DFT results

At the mBJ level, orthorhombic In2BP2As (space group Imm2) shows a mean electron effective mass of 0.35 m_e.
At the DFT-PBEsol level, tetragonal Cu3Ni (space group I4/mmm) (-2% [100] uniaxial strain) (remark: doubtful: the average over energy may be far from the value at the Fermi level itself, and can even change the other way) shows a density of states within about 0.2 eV of the Fermi level of 0.467 states/eV per atom.
At the DFT-PBE level, trigonal C3Si5 (space group P3m1) shows a volume of 11.8 Å³/atom.
At the DFT-r2SCAN level, trigonal Ga2PAs (space group P3m1) (P3m1 site ordering, fraction of unlike pairs = 17%) shows an energy relative to the P3m1 order with 33% unlike pairs of -0.100 meV/atom.
At the DFT-PBEsol level, monoclinic Au3In2Sn (space group C2/m) shows a density of states within about 0.2 eV of the Fermi level of 0.295 states/eV per atom.
At the DFT-PBE level, calcite-type ScBO3 (space group R-3c) (at a pressure of 6 GPa) (remark: without LO-TO splitting) shows a highest zone-center phonon frequency of 1219 cm-1.
At the DFT (LDA) level, monoclinic SiSeCl2 (space group C2/m) (remark: doubtful) shows a density of states within about 0.2 eV of the Fermi level of 0.146 states/eV per atom.
According to HSE03, triclinic NaMnO2 (space group P-1) (-0.5% [001] uniaxial strain) has a calculated band gap of 3.75 eV.
According to DFT-PBEsol, rhombohedral LaYAl2O6 (space group R32) (remark: doubtful) has a hole mass (harmonic mean over directions) of 0.982 m_e.
At the r²SCAN+rVV10 level, trigonal TiSn3S7Se (space group P3m1) shows a formation energy of -0.78 eV/atom.
At the DFT-PBE level, monoclinic TiV2NbO8 (space group Pm) (+4.5% [010]/[100] shear strain) shows a net magnetic moment of 0.23 μB/atom.
At the DFT-HSE06 level, a sheet of Mo3Se5S shows a calculated smallest direct gap of 1.960 eV.
At the PET-MAD-S 1.6 (machine-learned potential) level, cubic HfTiIr4 (space group F-43m) shows a volume of 16.2 Å³/atom.
At the MACE-MPA-0 (machine-learned potential) level, monoclinic Na3PS2Se2 (space group P21) shows a formation energy of -0.83 eV/atom.
According to PBE+D3(BJ), trigonal Ge2S3Se (space group P3m1) has a volume of 20.1 Å³/atom.
At the SCAN level, cubic Li2AuSn (space group F-43m) (at a pressure of 3 GPa) shows a density of states within about 0.2 eV of the Fermi level of 0.227 states/eV per atom and a mean Fermi velocity of 11.30 10⁵ m/s.
According to DFT-PBE, moissanite-6H (SiC) (initial structure: P63mc, variant 2) (remark: without LO-TO splitting) has a highest zone-center phonon frequency of 919 cm-1. In experiments on SiC (3-layer polytype, F-43m), the highest zone-centre phonon is 795 cm⁻¹ (Raman).
According to DFT-PBEsol, orthorhombic CoNi2Si6 (space group Immm) (-3% [100] uniaxial strain) has a longest distance from Co to its first shell of neighbours of 2.297 Å and a mean transverse strain of 0.917 %.
At the DFT-PBEsol level, monoclinic GeSiO4 (space group C2) shows a hole mass (harmonic mean over directions) of 4.546 m_e.
According to vdW-DF, trigonal Al2NP (space group P3m1) has a shear modulus (Hill average) of 60.82 GPa, a Young's modulus (Hill average) of 151.9 GPa, an elastic constant C11 of 176.3 GPa, an elastic constant C12 of 61.62 GPa, an elastic constant C13 of 49.66 GPa and an elastic constant C33 of 237.9 GPa.
According to DFT (LDA), monoclinic OsSbS (space group P21/c) (+4.5% [100] uniaxial strain) (remark: doubtful) has a hole mass (harmonic mean over directions) of 0.588 m_e.
According to SevenNet-0 (machine-learned potential), Pd3Au2NiSn2 (space group Pmm2) has a shear modulus (Hill average) of 8.19 GPa, a Young's modulus (Hill average) of 24.08 GPa, a Poisson's ratio (Hill average) of 0.471, a longitudinal speed of sound in a polycrystal of 3.444 km/s, a transverse speed of sound in a polycrystal of 0.812 km/s and an elastic Debye temperature of 107.7 K.
At the DFT (LDA) level, monoclinic ZrWS4 (space group P2/m) (remark: doubtful: it includes the strain energy of another functional's geometry) shows a formation energy of -1.09 eV/atom.
At the DFT-r2SCAN level, orthorhombic NbOsO4 (space group Cmmm) (+2% strain along [100], no Poisson relaxation) shows a mean distance to the nearest neighbour of 2.022 Å and a shortest distance from O to its first shell of neighbours of 2.011 Å.
According to DFT-PBE, trigonal Pb3S2Se (space group P31m) (remark: doubtful: it includes the strain energy of another functional's geometry) has a formation energy of -0.46 eV/atom.
According to rev-vdW-DF2, Sn2SeH2 (space group C2/m) has a volume of 20.7 Å³/atom.
At the DFT-HSE06 level, hexagonal Y3NiAlS7 (space group P63) (AFM stacking of FM (0001) layers) shows a net magnetic moment of 0.00 μB/atom.
At the DFT-r2SCAN level, orthorhombic In5AlAs4N2 (space group Pmm2) shows a density of 5.770 g/cm³, a mean distance to the nearest neighbour of 2.298 Å, a lattice constant a of 3.927 Å, a lattice constant b of 12.20 Å, a lattice constant c of 5.577 Å and a mean distance from the N site to its 4 nearest neighbours of 2.193 Å.
At the DFT-PBE level, Sm3Co2Cu2P4 (space group P-3m1) shows a formation energy of -0.89 eV/atom.
According to rVV10, trigonal WTa3Se4Te4 (space group P3m1) (+1.5% [0001] uniaxial strain) has a volume of 25.5 Å³/atom.
At the r²SCAN+D3(BJ) level, trigonal In3GaSe4 (space group P3m1) (remark: doubtful: it includes the strain energy of another functional's geometry) shows a formation energy of -0.65 eV/atom.
At the DFT-PBE level, cubic Mg2AuAg (space group Fm-3m) (under biaxial strain of +3% in the (111) plane, other dimensions fixed) (remark: doubtful) shows an energy relative to the unstrained cell of 16.30 meV/atom.